Simulation summary

Sc2B3N5 in I-4m2 by DFT-r2SCAN => computed direct band gap 0.400 eV
Pb3Zn4S7 in Cm by GW (G₀W₀@PBEsol) => computed direct band gap 2.001 eV
chalcopyrite MgSiAs2 in I-42d, -4.5% biaxial strain in the (100) plane by r²SCAN0 => computed direct band gap 2.324 eV, median ħω of optical transitions 5.847 eV; vs measured: unstrained MgSiAs2 (I-42d): optical gap = 1.83 eV (at an unstated temperature)
Pb6CdS7 in I4/mmm, (001)-plane biaxial strain: -1% by DFT-HSE06 => computed direct band gap 1.196 eV
CuAu-ordered CuInS2 in P-4m2, uniaxial [110] strain of +0.5% by DFT-HSE06 => computed direct band gap 1.239 eV, median ħω of optical transitions 6.450 eV, strain energy 0.082 meV per atom, uniaxial stress (tension positive) 0.229 GPa; vs measured: unstrained CuInS2 (I-42d): band gap = 1.53 eV (bulk)
PICl6 in P-42_1m, P = 8 GPa by DD-RSH-CAM => computed direct band gap 4.858 eV, median ħω of optical transitions 10.23 eV
moschelite (HgI) in I4/mmm, at 0.5 GPa by M06-SX => computed direct band gap 2.814 eV
titanite-type CaGe2O5 in C2/c, P = 12 GPa by DFT-r2SCAN => computed direct band gap 4.089 eV
Sr3ZnSb2O9 in P-3m1 by DFT-HSE06 => computed direct band gap 2.619 eV
Ca2Al2S5 in P-3m1, in the Ca2Al2Se5 lattice by PBEsol+D3(BJ) => computed direct band gap 1.198 eV
GaAs5 in Cc by HSE06+D3(BJ) => computed direct band gap 1.124 eV
C6H8N3O5Re in P-1, P = 2 GPa by DD-r²SCANH => computed direct band gap 5.626 eV
YAuSnS3 in Cmcm, (001)-plane biaxial strain: +0.75% by DFT-r2SCAN => computed direct band gap 1.215 eV
CH4N2Se in P4/nmm, P = 1 GPa by GW (G₀W₀@r²SCAN) => computed direct band gap 6.406 eV
ordered PbSr0.5Ca0.5S2 in P2/m by HSE12 => computed direct band gap 2.634 eV
moganite (SiO2) in C2/c, (010)-plane biaxial strain: -1.6% by DFT-HSE06 => computed direct band gap 8.057 eV; vs measured: unstrained SiO2 (P42/mnm): optical gap = 8.75 eV (single crystal, 290 K, optical absorption threshold)